DFT results

gallium aluminum phosphide (GaAlP2) (space group P-4m2) by PET-OMAD-S (machine-learned potential) => directionally averaged lattice thermal conductivity κ_L at 300 K 43.06 W/(m·K), in-plane (⊥ c) lattice thermal conductivity at 300 K 45.98 W/(m·K), lattice contribution to the c-axis thermal conductivity at 300 K 37.22 W/(m·K), orientation-averaged phonon thermal conductivity at 300 K for isotopically pure material 44.01 W/(m·K)
MgS (magnesium sulfide) (space group P4_2/mnm), under 6 GPa by PET-OMat-S (machine-learned potential) => directionally averaged lattice thermal conductivity κ_L at 300 K 29.63 W/(m·K), orientation-averaged phonon thermal conductivity at 300 K for isotopically pure material 31.49 W/(m·K)
Al3AsNP (space group Imm2), uniaxial strain ∥ [010]: +0.5% by PET-OMat-S (machine-learned potential) => directionally averaged lattice thermal conductivity κ_L at 300 K 20.98 W/(m·K), orientation-averaged phonon thermal conductivity at 300 K for isotopically pure material 20.98 W/(m·K)
scandium indium gallium nitride (ScInGa2N4) (space group P3m1), under 3 GPa by PET-OMat-S (machine-learned potential) => directionally averaged lattice thermal conductivity κ_L at 300 K 47.10 W/(m·K), in-plane (⊥ c) lattice thermal conductivity at 300 K 58.16 W/(m·K), lattice contribution to the c-axis thermal conductivity at 300 K 24.96 W/(m·K), orientation-averaged phonon thermal conductivity at 300 K for isotopically pure material 49.01 W/(m·K)
LiTiRhPb intermetallic (space group F-43m) by r²SCAN => directionally averaged lattice thermal conductivity κ_L at 300 K 6.436 W/(m·K), orientation-averaged phonon thermal conductivity at 300 K for isotopically pure material 6.485 W/(m·K)
8H-silicon carbide, uniaxial strain ∥ [0001]: +3% by PET-MAD-S 1.6 (machine-learned potential) => directionally averaged lattice thermal conductivity κ_L at 300 K 283.4 W/(m·K), in-plane (⊥ c) lattice thermal conductivity at 300 K 312.2 W/(m·K), lattice contribution to the c-axis thermal conductivity at 300 K 226.0 W/(m·K), orientation-averaged phonon thermal conductivity at 300 K for isotopically pure material 311.5 W/(m·K) [experiment: unstrained SiC (4H, P63mc): thermal conductivity 345 W/(m K) (single crystal, along c, 300 K, semi-insulating); unstrained SiC (6H, P63mc): thermal conductivity 490 W/(m K) (single crystal, in the basal plane, 300 K, high purity); unstrained SiC (phase not stated): thermal conductivity 4.9 W/(cm K) (substrate)]
BeSeTeZn (space group Pmm2), uniaxial strain ∥ [001]: +2.4% by PET-MAD-S 1.6 (machine-learned potential) => directionally averaged lattice thermal conductivity κ_L at 300 K 18.42 W/(m·K), orientation-averaged phonon thermal conductivity at 300 K for isotopically pure material 19.97 W/(m·K)
BaSrCl4 (space group P4/mmm), 1 + 1 superlattice by PET-MAD-S 1.6 (machine-learned potential) => directionally averaged lattice thermal conductivity κ_L at 300 K 1.915 W/(m·K), in-plane (⊥ c) lattice thermal conductivity at 300 K 2.064 W/(m·K), lattice contribution to the c-axis thermal conductivity at 300 K 1.617 W/(m·K), orientation-averaged phonon thermal conductivity at 300 K for isotopically pure material 1.927 W/(m·K)
AlBAs2 (space group P-4m2) by PET-OMAD-S+D3(BJ) (machine-learned potential) => directionally averaged lattice thermal conductivity κ_L at 300 K 77.03 W/(m·K), in-plane (⊥ c) lattice thermal conductivity at 300 K 84.82 W/(m·K), lattice contribution to the c-axis thermal conductivity at 300 K 61.45 W/(m·K), orientation-averaged phonon thermal conductivity at 300 K for isotopically pure material 78.00 W/(m·K)
AgInTe2 (silver indium telluride) (space group P-4m2) by PET-OMat-S (machine-learned potential) => directionally averaged lattice thermal conductivity κ_L at 300 K 2.400 W/(m·K), in-plane (⊥ c) lattice thermal conductivity at 300 K 2.540 W/(m·K), lattice contribution to the c-axis thermal conductivity at 300 K 2.120 W/(m·K), orientation-averaged phonon thermal conductivity at 300 K for isotopically pure material 2.409 W/(m·K) [experiment: AgInTe2 (I-42d): thermal conductivity 1.57 W/(m K) (polycrystal, 295 K, less the electrons' part, laser flash); AgInTe2 (chalcopyrite, I-42d): thermal conductivity 0.015 W/(cm K), or 1.5 W/(m K), thermal conductivity 1.55 W/(m K)]
In3AlAs4 (space group P-4m2) by PET-OMat-S (machine-learned potential) => directionally averaged lattice thermal conductivity κ_L at 300 K 13.93 W/(m·K), in-plane (⊥ c) lattice thermal conductivity at 300 K 15.15 W/(m·K), lattice contribution to the c-axis thermal conductivity at 300 K 11.48 W/(m·K), orientation-averaged phonon thermal conductivity at 300 K for isotopically pure material 13.94 W/(m·K)
rocksalt strontium telluride (space group Fm-3m) by PET-OMat-S+D3(BJ) (machine-learned potential) => directionally averaged lattice thermal conductivity κ_L at 300 K 10.09 W/(m·K), orientation-averaged phonon thermal conductivity at 300 K for isotopically pure material 10.41 W/(m·K)
AsGa2P (space group P-4m2), 4/4 SL by PET-OMat-S (machine-learned potential) => directionally averaged lattice thermal conductivity κ_L at 300 K 24.06 W/(m·K), in-plane (⊥ c) lattice thermal conductivity at 300 K 27.20 W/(m·K), lattice contribution to the c-axis thermal conductivity at 300 K 17.77 W/(m·K), orientation-averaged phonon thermal conductivity at 300 K for isotopically pure material 24.63 W/(m·K) [experiment: GaP0.5As0.5 (alloy, F-43m): thermal conductivity 0.14 W/(cm K) (polycrystal, 273 K, Te-, Se- or Si-doped, n = 2-4e18 cm-3)]
strontium zinc phosphide (SrZn2P2) (space group P-3m1), under 3 GPa by PET-MAD-S 1.6 (machine-learned potential) => directionally averaged lattice thermal conductivity κ_L at 300 K 12.31 W/(m·K), in-plane (⊥ c) lattice thermal conductivity at 300 K 13.57 W/(m·K), lattice contribution to the c-axis thermal conductivity at 300 K 9.784 W/(m·K), orientation-averaged phonon thermal conductivity at 300 K for isotopically pure material 13.33 W/(m·K)
zincblende beryllium sulfide (space group F-43m) by r²SCAN => directionally averaged lattice thermal conductivity κ_L at 300 K 149.4 W/(m·K), orientation-averaged phonon thermal conductivity at 300 K for isotopically pure material 162.3 W/(m·K)
zinc-blende ZnSe (space group F-43m) by PET-OMAD-S (machine-learned potential) => directionally averaged lattice thermal conductivity κ_L at 300 K 18.96 W/(m·K), orientation-averaged phonon thermal conductivity at 300 K for isotopically pure material 19.91 W/(m·K) [experiment: thermal conductivity 19 W/(m K) (sphalerite)]
indium aluminum arsenide (In5Al3As8) (space group R3m) by PET-MAD-S 1.6 (machine-learned potential) => directionally averaged lattice thermal conductivity κ_L at 300 K 15.43 W/(m·K), in-plane (⊥ c) lattice thermal conductivity at 300 K 18.15 W/(m·K), lattice contribution to the c-axis thermal conductivity at 300 K 9.994 W/(m·K), orientation-averaged phonon thermal conductivity at 300 K for isotopically pure material 15.45 W/(m·K)
gallium aluminum phosphide (GaAl2P3) (space group I-4m2), biaxial ε_∥ = +2%, (001) plane by PET-MAD-S 1.6+D3(BJ) (machine-learned potential) => directionally averaged lattice thermal conductivity κ_L at 300 K 46.31 W/(m·K), in-plane (⊥ c) lattice thermal conductivity at 300 K 53.21 W/(m·K), orientation-averaged phonon thermal conductivity at 300 K for isotopically pure material 47.32 W/(m·K)
Mg6OSe5 (space group P31m) by PET-OMAD-S+D3(BJ) (machine-learned potential) => directionally averaged lattice thermal conductivity κ_L at 300 K 3.906 W/(m·K), in-plane (⊥ c) lattice thermal conductivity at 300 K 3.868 W/(m·K), lattice contribution to the c-axis thermal conductivity at 300 K 3.983 W/(m·K), orientation-averaged phonon thermal conductivity at 300 K for isotopically pure material 4.008 W/(m·K)
wurtzite aluminum phosphide (space group P6_3mc) by GGA-PBEsol => directionally averaged lattice thermal conductivity κ_L at 300 K 74.93 W/(m·K), in-plane (⊥ c) lattice thermal conductivity at 300 K 75.63 W/(m·K), lattice contribution to the c-axis thermal conductivity at 300 K 73.53 W/(m·K), orientation-averaged phonon thermal conductivity at 300 K for isotopically pure material 74.93 W/(m·K) [experiment: AlP (F-43m): thermal conductivity 0.9 W/(cm K) (300 K); AlP (sphalerite, F-43m): thermal conductivity 92 W/(m K) (300 K)]
O8Si3Sn (space group C2/m) by PET-OMAD-S (machine-learned potential) => directionally averaged lattice thermal conductivity κ_L at 300 K 18.23 W/(m·K), orientation-averaged phonon thermal conductivity at 300 K for isotopically pure material 18.75 W/(m·K)
CuPt-type AlInP2, under 1.5 GPa by PET-OMat-S (machine-learned potential) => directionally averaged lattice thermal conductivity κ_L at 300 K 34.66 W/(m·K), in-plane (⊥ c) lattice thermal conductivity at 300 K 38.27 W/(m·K), lattice contribution to the c-axis thermal conductivity at 300 K 27.44 W/(m·K), orientation-averaged phonon thermal conductivity at 300 K for isotopically pure material 34.78 W/(m·K)
Al5As5InP (space group Pmm2) by PET-OMAD-S (machine-learned potential) => directionally averaged lattice thermal conductivity κ_L at 300 K 22.84 W/(m·K), orientation-averaged phonon thermal conductivity at 300 K for isotopically pure material 22.85 W/(m·K)
Mg2HfO4 (space group C2/m) by PET-OMAD-S (machine-learned potential) => directionally averaged lattice thermal conductivity κ_L at 300 K 12.57 W/(m·K), orientation-averaged phonon thermal conductivity at 300 K for isotopically pure material 12.66 W/(m·K)